Pt3Cd (Pm-3m), substitutional Ga impurity at the Cd site, on 1 of 8 sublattice sites | DFT-r2SCAN | electronic DOS in a window of about ±0.4 eV centered on the Fermi energy 0.773 states/eV per atom
lithium metaborate (LiBO2) (P2_1/c) | PET-OMat-S (machine-learned potential) | volume per atom 10 A^3/atom; vs observed: volume = 9.26 Å³/atom (diffraction)
ordered Ta0.5Nb0.5C (110) surface (P4/mmm), 8.9 Å thick layer | DFT-PBE (remark: doubtful: it includes the strain energy of another functional's geometry) | γ_surf 1.4 J/m²
GeCSi6 (Pm) | DFT-PBEsol | E_form 0.2 eV atom⁻¹
rhombohedral dibismuth triselenide, nanosheet, 1 monolayer | DFT (LDA) | VBM depth below vacuum 6.2 eV
Ta2VC3 (010) surface (Immm), 8.7 Å thick layer | DFT-PBE (remark: doubtful) | electronic DOS in a window of about ±0.2 eV centered on the Fermi energy 0.382 states/eV per atom
epsilon-bismuth sesquioxide (Pccn) | PET-MAD-S 1.6 (machine-learned potential) | volume per atom 18 A^3/atom; vs observed: volume = 17.62 Å³/atom (293 K, diffraction)
ordered PbS0.5Se0.5 (110) surface (P4/mmm), 12.0 Å thick layer | DFT-PBE (remark: doubtful: it includes the strain energy of another functional's geometry) | γ_surf 0.2 J/m²